euclase (AlBeHO5Si) by revPBE+D3 (remark: of the electrons alone, at long wavelengths) → refractive index n 1.69, birefringence magnitude 0.0199 [experiment: refractive index 1.66 (euclase, at 589 nm, anisotropic crystal), size of the birefringence 0.019 (euclase, single crystal, at 589 nm)]
cristobalite-type boron phosphate (space group I-4) by revPBE+D3 (remark: of the electrons alone, at long wavelengths) → refractive index n 1.63, birefringence magnitude 0.0123 [experiment: refractive index 1.597 (high-cristobalite type, at 589 nm, mean index), size of the birefringence 0.0052 (at 1014 nm)]
KTaO3 (space group Pm-3m) by BLYP (remark: of the electrons alone, at long wavelengths) → refractive index n 2.32, birefringence magnitude 0.000 [experiment: refractive index 2.24 (cubic perovskite, at 633 nm, 298 K)]
BN (boron nitride) (space group F-43m), using the r²SCAN-relaxed structure by r²SCAN with independent particles and r²SCAN's gap, at long wavelengths → refractive index n 2.10, birefringence magnitude 0.000 [experiment: refractive index 2.117 (zincblende, visible range); BN (hexagonal layered (hBN), P63/mmc): size of the birefringence 0.9 (single crystal, at 250 nm, optically negative, imaging spectroscopic ellipsometry)]
Ca3Al2Si3O12 (space group Ia-3d) by HSE06+D3 (remark: of the electrons alone, at long wavelengths) → refractive index n 1.73, birefringence magnitude 0.000 [experiment: refractive index 1.742 (grossular, single crystal, at 589 nm, nearly pure natural transparent green gem crystals)]
zinc blende ZnTe, using the r2SCAN-rVV10 relaxed structure by HSE06 hybrid DFT (remark: on the structure from r²SCAN+rVV10, of the electrons alone, at long wavelengths) → refractive index n 2.71, birefringence magnitude 0.000 [experiment: refractive index 2.93 (cubic, point group -43m, single crystal, at 690 nm)]
InI (indium(I) iodide) (space group Cmcm) by revPBE+D3 (remark: of the electrons alone, at long wavelengths) → refractive index n 3.17, birefringence magnitude 0.300
CsCl-type cesium bromide (space group Pm-3m) by r²SCANh (remark: of the electrons alone, at long wavelengths) → refractive index n 1.68, birefringence magnitude 0.000 [experiment: refractive index 1.663 (cubic, single crystal, at 10000 nm, 298 K)]
sodium sulphate-V by r²SCAN0 (remark: of the electrons alone, at long wavelengths) → refractive index n 1.45, birefringence magnitude 0.0142 [experiment: refractive index 1.48 (thenardite, at 589 nm, mean index), size of the birefringence 0.013 (thenardite)]
aragonite CaCO3 (space group Pnma), on the r2SCAN+rVV10 structure by r2SCAN meta-GGA (remark: of the electrons alone, at long wavelengths) → refractive index n 1.67, birefringence magnitude 0.161 [experiment: refractive index 1.632 (aragonite, at 589 nm, mean over directions), size of the birefringence 0.153 (aragonite, single crystal, average value for the natural mineral)]
InNbO6Sr2 (space group P21/c), using the r2SCAN-rVV10 relaxed structure by r2SCAN meta-GGA (remark: of the electrons alone, at long wavelengths) → refractive index n 2.08, birefringence magnitude 0.00941
Ba3Sr2Ti5O15 (space group C2/m) by BLYP (remark: of the electrons alone, at long wavelengths) → refractive index n 2.55, birefringence magnitude 0.00352 [experiment: Ba0.6Sr0.4TiO3 (alloy, Pm-3m): refractive index 2.25 (film, at 800 nm, Mn-doped)]
rutile zinc fluoride (space group P42/mnm), using the r²SCAN-relaxed structure by r²SCAN with independent particles and G0W0's gap, at long wavelengths → refractive index n 1.46, birefringence magnitude 0.0216 [experiment: refractive index 1.497 (rutile, single crystal)]
NaBrO3 (sodium bromate) (space group P213) by HSE06 hybrid DFT (remark: of the electrons alone, at long wavelengths) → refractive index n 1.57, birefringence magnitude 0.000 [experiment: refractive index 1.6117 (cubic, single crystal, at 672 nm)]
wurtzite cadmium selenide by HSE06+D3 (remark: of the electrons alone, at long wavelengths) → refractive index n 2.44, birefringence magnitude 0.0211 [experiment: refractive index 2.55 (wurtzite, at 860 nm), size of the birefringence 0.0195 (single crystal, at 2600 nm)]
BaMgF4 (barium magnesium fluoride) (space group Cmc21) by PBE0 (remark: of the electrons alone, at long wavelengths) → refractive index n 1.47, birefringence magnitude 0.0298 [experiment: refractive index 1.4436 (single crystal, least principal value)]